Task: estimate the vdW-DF-cx result for GeSnO3 [Pm-3m] (fixed GeTiO3 cell).
Answer: Poisson's ratio ν_H in the Hill approximation 0.340, polycrystalline longitudinal sound velocity 7.826 km/s, speed of sound (shear waves, polycrystal) 3.851 km/s and Debye temperature from elastic constants 571.8 K

Q: What does GFN1-xTB (tight binding) give for Ge7C [P-43m]?
A: The Poisson's ratio ν_H in the Hill approximation is 0.310, the empirical Vickers hardness estimate is 5.501 GPa, the polycrystalline longitudinal sound velocity is 5.106 km/s, the speed of sound (shear waves, polycrystal) is 2.678 km/s and the Debye temperature from elastic constants is 321.9 K.

When PbTe (Fm-3m) at ambient pressure is measured, the Poisson's ratio is 0.256 (isotropic average of measured elastic constants) and the Debye temperature is 130 K (calorimetric, average over 20-260 K). When PbTe (NaCl type, Fm-3m) at ambient pressure is measured, the transverse speed of sound is 1600 m/s. When PbTe (rock-salt, Fm-3m) at ambient pressure is measured, the longitudinal speed of sound is 2910 m/s, or 2.91 km/s (ultrasonic).
Q: What does WC give for PbTe [Fm-3m] (under an applied pressure of 4 GPa)?
A: The Poisson's ratio ν_H in the Hill approximation is 0.285, the polycrystalline longitudinal sound velocity is 3.537 km/s, the speed of sound (shear waves, polycrystal) is 1.939 km/s and the Debye temperature from elastic constants is 204.1 K.

In experiments on RbCaF3 (Pm-3m), the Poisson's ratio is 0.27 (perovskite, 298 K, Hill average of measured single-crystal constants, ultrasonic pulse), the longitudinal speed of sound is 5.028 km/s (cubic perovskite, 298 K, isotropic Hill average of measured single-crystal elastic constants, ultrasonic pulse), the transverse speed of sound is 2.821 km/s (perovskite, 298 K, Hill average of measured single-crystal constants, ultrasonic pulse) and the Debye temperature is 358.7 K (perovskite, 298 K, from elastic constants, Hill average of measured single-crystal constants, ultrasonic pulse).
Q: What does DFT (PBEsol) give for RbCaF3 [Pm-3m]?
A: The Poisson's ratio ν_H in the Hill approximation is 0.276, the polycrystalline longitudinal sound velocity is 5.138 km/s, the speed of sound (shear waves, polycrystal) is 2.859 km/s and the Debye temperature from elastic constants is 364.9 K.

Q: What does DFT (PBEsol) give for MgPbAl4O8 [F-43m] (fixed MgCdAl4O8 cell)?
A: The Poisson's ratio ν_H in the Hill approximation is 0.411, the polycrystalline longitudinal sound velocity is 7.077 km/s, the speed of sound (shear waves, polycrystal) is 2.749 km/s and the Debye temperature from elastic constants is 429.8 K.

In experiments on Ge (Fd-3m), the Poisson's ratio is 0.27 (diamond, 300 K), the Knoop hardness is 780 kgf/mm² (diamond, 300 K), the longitudinal speed of sound is 5400 m/s (low frequency), the transverse speed of sound is 3.18 km/s (298 K, quasi-isotropic) and the Debye temperature is 370 K (diamond).
Task: estimate the DFT-LDA result for diamond-cubic Ge [Fd-3m].
Answer: Poisson's ratio ν_H in the Hill approximation 0.199, empirical Vickers hardness estimate 8.268 GPa, polycrystalline longitudinal sound velocity 5.137 km/s, speed of sound (shear waves, polycrystal) 3.150 km/s and Debye temperature from elastic constants 370.2 K

Task: estimate the PBEsol+D3(BJ) result for zinc-blende GaBi.
Answer: Poisson's ratio ν_H in the Hill approximation 0.300, polycrystalline longitudinal sound velocity 3.176 km/s, speed of sound (shear waves, polycrystal) 1.698 km/s and Debye temperature from elastic constants 180.7 K

Experiment gives LiNbO3 (R3c) a Poisson's ratio of 0.25, a longitudinal speed of sound of 6570 m/s, or 6.57 km/s and a transverse speed of sound of 3.57 km/s. Experiment gives LiNbO3 (hexagonal, R3c) a Debye temperature of 560 K (single crystal).
Task: estimate the DFT (PBEsol) result for LiNbO3 [Pm-3m].
Answer: Poisson's ratio ν_H in the Hill approximation 0.281, polycrystalline longitudinal sound velocity 9.017 km/s, speed of sound (shear waves, polycrystal) 4.973 km/s and Debye temperature from elastic constants 719.1 K

In the lab, Sb (R-3m) shows a Poisson's ratio of 0.33 (293 K).
Task: estimate the DFT (PBE) result for Sb [Pm-3m].
Answer: Poisson's ratio ν_H in the Hill approximation 0.297

When VO (Fm-3m) is measured, the Debye temperature is 614 K.
Task: estimate the DFT (PBEsol) result for VO [Pm-3m].
Answer: Poisson's ratio ν_H in the Hill approximation 0.257, polycrystalline longitudinal sound velocity 9.366 km/s, speed of sound (shear waves, polycrystal) 5.359 km/s and Debye temperature from elastic constants 831.8 K

Task: estimate the DFT (PBE) result for rock-salt ScAs.
Answer: Poisson's ratio ν_H in the Hill approximation 0.238, polycrystalline longitudinal sound velocity 5.731 km/s, speed of sound (shear waves, polycrystal) 3.359 km/s and Debye temperature from elastic constants 403.9 K

Measurements on AlAs (F-43m) find a Poisson's ratio of 0.27, a Vickers hardness of 5 GPa (zincblende), a longitudinal speed of sound of 5.7 km/s (approximate, derived from GaAs/AlAs superlattice line frequencies with elastic model, along growth axis, Raman folded acoustic phonons) and a Debye temperature of 417 K (cubic, 300 K).
Task: estimate the r2SCAN meta-GGA result for cubic AlAs.
Answer: Poisson's ratio ν_H in the Hill approximation 0.255, empirical Vickers hardness estimate 6.764 GPa, polycrystalline longitudinal sound velocity 6.076 km/s, speed of sound (shear waves, polycrystal) 3.486 km/s and Debye temperature from elastic constants 405.6 K

Experiment gives unstrained PbTiO3 (perovskite, P4mm) a Poisson's ratio of 0.2 (ceramic, approximate). Experiment gives unstrained PbTiO3 (P4mm) a Debye temperature of 337 K (polycrystal, calorimetric, specific heat).
Task: estimate the optB88-vdW result for PbTiO3 [Pm-3m] (fixed PbZrO3 cell).
Answer: Poisson's ratio ν_H in the Hill approximation 0.229, polycrystalline longitudinal sound velocity 4.691 km/s, speed of sound (shear waves, polycrystal) 2.782 km/s and Debye temperature from elastic constants 374.6 K

In the lab, Sn (Fd-3m) shows a Debye temperature of 210 K (gray). In the lab, Sn (I41/amd) shows a Poisson's ratio of 0.36, a longitudinal speed of sound of 3.32 km/s (polycrystal, 295 K) and a transverse speed of sound of 1.7 km/s. In the lab, Sn (body-centred tetragonal, I41/amd) shows a Knoop hardness of 7 kgf/mm².
Task: estimate the DFT-LDA result for α-Sn [Fd-3m].
Answer: Poisson's ratio ν_H in the Hill approximation 0.284, empirical Vickers hardness estimate 3.414 GPa, polycrystalline longitudinal sound velocity 3.609 km/s, speed of sound (shear waves, polycrystal) 1.982 km/s and Debye temperature from elastic constants 202.5 K

Q: What does DFT (PBEsol) give for SnSi3Ge4 [P-43m]?
A: The Poisson's ratio ν_H in the Hill approximation is 0.232, the empirical Vickers hardness estimate is 7.176 GPa, the polycrystalline longitudinal sound velocity is 5.532 km/s, the speed of sound (shear waves, polycrystal) is 3.268 km/s and the Debye temperature from elastic constants is 378.9 K.

When HfC (Fm-3m) is measured, the Poisson's ratio is 0.18 (cubic) and the Debye temperature is 461 K (NaCl type, 298 K, diffraction, X-ray Debye-Waller factors).
Q: What does AM05 give for rock-salt HfC [Fm-3m]?
A: The Poisson's ratio ν_H in the Hill approximation is 0.197, the polycrystalline longitudinal sound velocity is 6.296 km/s, the speed of sound (shear waves, polycrystal) is 3.869 km/s and the Debye temperature from elastic constants is 552.9 K.

Measurements on unstrained GaP (zincblende, F-43m) find a Poisson's ratio of 0.307 and a Debye temperature of 445 K.
Q: What does r2SCAN meta-GGA give for GaP [F-43m] (on the lattice of InP)?
A: The Poisson's ratio ν_H in the Hill approximation is -0.049, the polycrystalline longitudinal sound velocity is 4.717 km/s, the speed of sound (shear waves, polycrystal) is 3.413 km/s and the Debye temperature from elastic constants is 371.8 K.

As measured, unstrained BaTiO3 (P4mm) has a Poisson's ratio of 0.31 (ceramic, density 5.5 g/cm3), a longitudinal speed of sound of 5.47 km/s (thickness mode of piezoelectric plate) and a transverse speed of sound of 3.03 km/s (293 K, sample density 5.5 g/cm3).
Q: What does BLYP give for BaTiO3 [Pm-3m] (fixed BaTaO3 cell)?
A: The Poisson's ratio ν_H in the Hill approximation is 0.209, the polycrystalline longitudinal sound velocity is 6.267 km/s, the speed of sound (shear waves, polycrystal) is 3.801 km/s and the Debye temperature from elastic constants is 512.8 K.

In the lab, Cu2O (Pn-3m) shows a Poisson's ratio of 0.453 (Cu2O type, 293 K, Hill average from single-crystal elastic constants, ultrasonic pulse), a longitudinal speed of sound of 4.5 km/s (single crystal) and a Debye temperature of 181 K (from elastic constants).
Q: What does r2SCAN meta-GGA give for cuprite (Cu2O)?
A: The Poisson's ratio ν_H in the Hill approximation is 0.472, the polycrystalline longitudinal sound velocity is 4.697 km/s, the speed of sound (shear waves, polycrystal) is 1.087 km/s and the Debye temperature from elastic constants is 158.3 K.

In experiments on TiC (Fm-3m), the Poisson's ratio is 0.19 (ceramic, 298 K, hot-pressed, pulse echo overlap), the longitudinal speed of sound is 10.12 km/s (ceramic, ultrasonic pulse-echo), the transverse speed of sound is 6.1 km/s (ceramic, 96% dense, pulse-echo ultrasonic) and the Debye temperature is 845 K (calorimetric, per gram-atom basis, average or preferred value, low-temperature heat capacity).
Task: estimate the DFT (PBEsol) result for zinc-blende TiC [F-43m].
Answer: Poisson's ratio ν_H in the Hill approximation 0.408, polycrystalline longitudinal sound velocity 7.522 km/s, speed of sound (shear waves, polycrystal) 2.962 km/s and Debye temperature from elastic constants 426.4 K

Task: estimate the DFT (PBE) result for rock-salt YSb [Fm-3m].
Answer: Poisson's ratio ν_H in the Hill approximation 0.261, polycrystalline longitudinal sound velocity 4.305 km/s, speed of sound (shear waves, polycrystal) 2.449 km/s and Debye temperature from elastic constants 261.4 K

Task: estimate the rev-vdW-DF2 result for CdFeO2 [P4/mmm].
Answer: Poisson's ratio ν_H in the Hill approximation 0.342, polycrystalline longitudinal sound velocity 5.149 km/s, speed of sound (shear waves, polycrystal) 2.523 km/s and Debye temperature from elastic constants 371.2 K

Q: What does DFT (PBEsol) give for cubic perovskite BaMoO3 [Pm-3m]?
A: The Poisson's ratio ν_H in the Hill approximation is 0.289, the polycrystalline longitudinal sound velocity is 6.742 km/s, the speed of sound (shear waves, polycrystal) is 3.672 km/s and the Debye temperature from elastic constants is 518.3 K.

Q: What does r2SCAN meta-GGA give for BaPbNb2O6 [Fm-3m]?
A: The Poisson's ratio ν_H in the Hill approximation is 0.341, the polycrystalline longitudinal sound velocity is 6.046 km/s, the speed of sound (shear waves, polycrystal) is 2.973 km/s and the Debye temperature from elastic constants is 416.7 K.

In experiments on CdS (P63mc), the Poisson's ratio is 0.38, the longitudinal speed of sound is 4.5 km/s (single crystal, 300 K, piezoelectrically active mode) and the Debye temperature is 210 K (300 K). In experiments on CdS (wurtzite, P63mc), the transverse speed of sound is 1.84 km/s.
Task: estimate the DFT-LDA result for zinc-blende CdS [F-43m].
Answer: Poisson's ratio ν_H in the Hill approximation 0.370, polycrystalline longitudinal sound velocity 4.247 km/s, speed of sound (shear waves, polycrystal) 1.927 km/s and Debye temperature from elastic constants 223.0 K

When TlCl (CsCl type, Pm-3m) is measured, the Poisson's ratio is 0.33 (300 K, Hill average from single-crystal constants, ultrasonic pulse), the longitudinal speed of sound is 2.271 km/s (298 K, Hill average from single-crystal constants, ultrasonic pulse) and the transverse speed of sound is 1.159 km/s (298 K, Hill average from single-crystal constants, ultrasonic pulse). When TlCl (Pm-3m) is measured, the Debye temperature is 125 K.
Q: What does DFT (PBEsol) give for TlCl [Fm-3m]?
A: The Poisson's ratio ν_H in the Hill approximation is 0.349, the polycrystalline longitudinal sound velocity is 2.334 km/s, the speed of sound (shear waves, polycrystal) is 1.123 km/s and the Debye temperature from elastic constants is 118.6 K.

As measured, GeTe (rhombohedral, R3m) has a Poisson's ratio of 0.25 (ceramic, 300 K, derived from ultrasonic sound velocities).
Task: estimate the r2SCAN+rVV10 result for γ-GeTe (remark: doubtful).
Answer: Poisson's ratio ν_H in the Hill approximation 0.085

Q: What does r2SCAN meta-GGA give for L12 HfAl3?
A: The Poisson's ratio ν_H in the Hill approximation is 0.238, the polycrystalline longitudinal sound velocity is 5.744 km/s, the speed of sound (shear waves, polycrystal) is 3.367 km/s and the Debye temperature from elastic constants is 434.6 K.

As measured, NaCl (Fm-3m) has a Poisson's ratio of 0.252 (rock salt, 297 K, Hill average from single-crystal constants, resonance), a longitudinal speed of sound of 4.51 km/s (halite), a transverse speed of sound of 2.7 km/s (298 K) and a Debye temperature of 322 K (from elastic constants at 0 K).
Q: What does DFT-LDA give for rock-salt NaCl [Fm-3m]?
A: The Poisson's ratio ν_H in the Hill approximation is 0.265, the polycrystalline longitudinal sound velocity is 4.882 km/s, the speed of sound (shear waves, polycrystal) is 2.762 km/s and the Debye temperature from elastic constants is 333.4 K.

Measurements on LaIn3 (Pm-3m) find a Debye temperature of 168.5 K (calorimetric, from lattice specific heat above 20 K).
Task: estimate the r2SCAN meta-GGA result for LaIn3 [Pm-3m].
Answer: Poisson's ratio ν_H in the Hill approximation 0.269, polycrystalline longitudinal sound velocity 3.615 km/s, speed of sound (shear waves, polycrystal) 2.033 km/s and Debye temperature from elastic constants 224.2 K

In the lab, unstrained CuCl (F-43m) shows a Debye temperature of 179.3 K (calorimetric, heat capacity at 2-16 K extrapolated to 0 K). In the lab, unstrained CuCl (zincblende, F-43m) shows a Poisson's ratio of 0.396 (Hill average from single-crystal stiffnesses, ultrasonic pulse), a longitudinal speed of sound of 3.512 km/s (Hill average from single-crystal stiffnesses, ultrasonic pulse) and a transverse speed of sound of 1.456 km/s (Hill average from single-crystal stiffnesses, ultrasonic pulse).
Q: What does GFN1-xTB (tight binding) give for CuCl [F-43m] (fixed CuBr cell)?
A: The Poisson's ratio ν_H in the Hill approximation is 0.254, the polycrystalline longitudinal sound velocity is 3.892 km/s, the speed of sound (shear waves, polycrystal) is 2.235 km/s and the Debye temperature from elastic constants is 254.5 K.

As measured, LiCl (Fm-3m) has a Poisson's ratio of 0.245 (298 K), a longitudinal speed of sound of 5.26 km/s (298 K), a transverse speed of sound of 3.058 km/s (298 K) and a Debye temperature of 429 K (NaCl structure, 0 K, from elastic constants, low-temperature limit).
Task: estimate the PBEsol+SOC result for rock-salt LiCl.
Answer: Poisson's ratio ν_H in the Hill approximation 0.227, polycrystalline longitudinal sound velocity 5.555 km/s, speed of sound (shear waves, polycrystal) 3.302 km/s and Debye temperature from elastic constants 429.5 K